First-principles data

BaCaPt (space group Pnma), no spin
functional: r2SCAN
energy of formation: -0.70 eV per atom

SnPbCa2Se4 (space group Cmmm, #65)
functional: r²SCAN+rVV10
energy of formation: -1.44 eV per atom

SnSe (space group Ama2)
functional: r²SCAN+rVV10
energy of formation: -0.46 eV per atom
measured: SnSe (Pnma): formation enthalpy = -91 kJ/mol (298 K, thermochemical tables)

NiLiF6 (space group R-3, #148)
functional: r²SCAN+U
energy of formation: -1.69 eV per atom